Computed values

Formula & Symmetry & Case & Theory & Electron affinity [eV] & experiment \\
\hline
Zn$_{3}$SO$_{2}$(110) surface & #36 & 5.1 Å thick & AM05 & 3.91 & - \\
AlInO$_{3}$(10$\bar{1}$0) surface & #194 & 5.7 Å thick & HSE06@PBE & 4.06 & - \\
GaAlAs$_{2}$ & - & (11-20) film, t$_{film}$ ≈ 10 Å, surface ∥ parent {110}_cubic, outermost As → P & PBE0@PBE & 3.92 & - \\
β-Ga2O3 & C2/m & (100) surface, 6.1 Å film & WC & 5.33 & electron affinity 4 eV (single crystal, (100) face, photoemission spectroscopy) \\
Bi$_{2}$Sb$_{4}$Se$_{3}$Te$_{6}$ & #12 & sheet, 2L & PBE+D3(BJ) & 4.41 & - \\
MgSn2O3 & Cmc21 & sheet, 1 layer & PBE+D3(BJ) & 3.64 & - \\
guanajuatite (Bi$_{2}$Se$_{3}$) & - & (100) surface plane, 17.5 Å thick & r²SCAN & 4.36 & - \\
LiSi$_{2}$N$_{3}$ & - & (110) film, around 9 Å in thickness, indices relative to the ordered structure's axes, outermost Li exchanged for Cu & GGA-PBE & 2.71 & - \\